HSE06 gives AgZnGaSe3 (silver zinc gallium selenide) in #8 (+0.5% uniaxial strain parallel to [010]) a lattice constant a of 13.61 Å, a lattice constant b of 4.048 Å, a lattice constant c of 5.934 Å, a density of 5.412 g/cm³, a mean distance to the nearest neighbour of 2.452 Å and a shortest distance from Se to its first shell of neighbours of 2.364 Å.
PBEsol gives TiBi2AlO6 in R3 a lattice constant a of 5.515 Å, a lattice constant c of 13.23 Å, a density of 8.421 g/cm³ and a mean distance to the nearest neighbour of 2.002 Å.
r2SCAN gives HfCuPb in Pnma (+2% biaxial strain in the (100) plane) a lattice constant a of 6.754 Å, a lattice constant b of 4.080 Å, a lattice constant c of 8.622 Å, a density of 12.56 g/cm³, a mean distance to the nearest neighbour of 2.708 Å and a shortest distance from Hf to its first shell of neighbours of 2.778 Å.
PBEsol gives Ba2CoPO6 in #225 (moments aligned ferromagnetically) a lattice constant a of 7.715 Å, a density of 6.662 g/cm³ and a mean distance to the nearest neighbour of 1.985 Å.
In the lab, AgGaO2 (R-3m) shows a = 2.989, c = 18.534 Å (3-layer polytype, powder). r2SCAN gives alpha-silver gallium oxide in #166 a lattice constant a of 2.984 Å, a lattice constant c of 18.63 Å, a density of 7.270 g/cm³ and a mean distance to the nearest neighbour of 2.020 Å.
r2SCAN gives Al5GaNP3As2 in #6 a lattice constant a of 6.559 Å, a lattice constant b of 3.783 Å, a lattice constant c of 9.304 Å, a density of 3.319 g/cm³, a mean distance to the nearest neighbour of 2.232 Å and a β of the conventional cell of 90.28 °.
r2SCAN gives TiRh4Zn2Ge in P4/mmm (P4/mmm order with 67% unlike pairs) a lattice constant a of 4.260 Å, a lattice constant c of 6.007 Å, a density of 10.10 g/cm³ and a mean distance to the nearest neighbour of 2.599 Å.
PBE+U gives MnHgCoF6 (manganese mercury cobalt fluoride) in #102 a lattice constant a of 5.026 Å and a lattice constant c of 10.24 Å.
PBEsol gives PbRuO3 (lead ruthenium oxide) in #62 (at 4 GPa) (remark: doubtful: the cell's symmetry or starting geometry may have kept it from a lower structure) a lattice constant a of 5.505 Å, a lattice constant b of 7.665 Å, a lattice constant c of 5.606 Å, a shortest distance from Pb to its first shell of neighbours of 2.464 Å and a longest distance from Pb to its first shell of neighbours of 2.487 Å.
r2SCAN+D3(BJ) predicts that W3Se4STe in #8 (at 4 GPa) has a lattice constant a of 12.74 Å, a lattice constant b of 3.283 Å, a lattice constant c of 9.982 Å, a density of 9.675 g/cm³, a mean distance to the nearest neighbour of 2.493 Å and a shortest distance from Te to its first shell of neighbours of 2.693 Å.
r2SCAN predicts that CuPt-ordered InGaP2 in R3m (R3m order with 50% unlike pairs) has a lattice constant a of 4.013 Å, a lattice constant c of 78.98 Å, a density of 4.459 g/cm³ and a mean distance to the nearest neighbour of 2.409 Å.
r2SCAN gives ordered Ta2In0.5Ga0.5 in #12 ((001) biaxial strain, ε = -1%) a lattice constant a of 9.567 Å, a lattice constant b of 3.381 Å, a lattice constant c of 7.123 Å, a density of 14.04 g/cm³, a mean distance to the nearest neighbour of 2.824 Å and a shortest distance from In to its first shell of neighbours of 2.922 Å.